Simulation summary

We ran DFT (PBE) on rhombohedral Sr3ZnIrO6 (R-3c) and found that its maximum local spin moment is 0.548 μB. Experimentally, it has an ordered moment of 0.87 μB (for Ir, at 1.5 K, by neutron diffraction, on a powder).
When Sr$_2$TiRuO$_6$ (strontium titanium ruthenium oxide) (I4/m) (+2.4% (001) biaxial strain) is calculated with DFT (PBE), the out-of-plane strain ε$_⊥$ for the (001) orientation is -1.596 %.
When LiSbS2 (Pmmm) is calculated with PET-OMat-S (machine-learned potential), the lowest zone-centre optic mode frequency (negative when imaginary) is -54.42 cm^-1.
We ran r2SCAN meta-GGA on PtAu (R-3m) and found that its bulk modulus B is 210 GPa.
When cobalt (Co) (Fm$\bar{3}$m) is calculated with r2SCAN meta-GGA, the bulk modulus B is 210 GPa. In the lab, Co (Fm-3m) shows a bulk modulus of 187 GPa (fcc).
When C$_2$HfN$_2$Ti$_5$ (C2) is calculated with MACE-MPA-0 (machine-learned potential), the heat of formation is -1.12 eV per atom.
When BaCaTi2O6 (Imm2) (-3% uniaxial strain along [100]) is calculated with DFT (PBE), the average transverse strain is 0.454 %.
When PtNiSi2 (Pm) is calculated with DFT (PBEsol), the heat of formation is -0.66 eV per atom.